Calculated properties

r2SCAN run on TaNb4CrN6 [P3m1] finished: volume = 10 Å³/atom
vdW-DF-cx run on alpha-quartz SiO2 [P3121], -1.5% biaxial strain in the (0001) plane finished: volume = 12 Å³/atom [measured: unstrained SiO2 (P3221): volume 12.56 Å³/atom (298 K, diffraction)]
PW91 run on Al2 As1 P1 [#160] finished: volume = 22 Å³/atom
SevenNet-l3i5+D3(BJ) (machine-learned potential) run on Hf3 S8 Zr1 [#25] finished: volume = 20 Å³/atom
PBEsol run on C4 Ge2 Pb1 Si5 [#146] finished: volume = 15 Å³/atom
rev-vdW-DF2 run on Co1 Ni1 Si4 [#166], -1.5% uniaxial strain along [0001] finished: volume = 13 Å³/atom
PET-MAD-S 1.6 (machine-learned potential) run on Al1 In1 Sb2 [#156] finished: volume = 32 Å³/atom
PBEsol run on Ge1 O8 Si2 Zr1 [#5] finished: volume = 17 Å³/atom
MACE-MPA-0 (machine-learned potential) run on Hf2 Mo3 N6 W1 [#156], at 1.5 GPa finished: volume = 11 Å³/atom
PET-MAD-S 1.6 (machine-learned potential) run on CdAlInTe4 [I-4] finished: volume = 34 Å³/atom
MACE-MPA-0 (machine-learned potential) run on HfZrTiSiO8 [I-4m2], +1% biaxial strain in the (110) plane finished: volume = 12 Å³/atom
rev-vdW-DF2 run on Ba1 Ge1 H4 [#129] finished: volume = 13 Å³/atom
PBE run on Pb2 Si1 [#44] finished: volume = 35 Å³/atom
MACE-MPA-0 (machine-learned potential) run on GaAl2N3 [Cm] finished: volume = 11 Å³/atom
rev-vdW-DF2 run on Te4 Ti1 Zr1 [#10] finished: volume = 28 Å³/atom
PET-OMat-S (machine-learned potential) run on Sb2 Th1 [#129], +0.75% biaxial strain in the (110) plane finished: volume = 30 Å³/atom [measured: unstrained Sb2 Th1 (P4/nmm): volume 28.97 Å³/atom (diffraction)]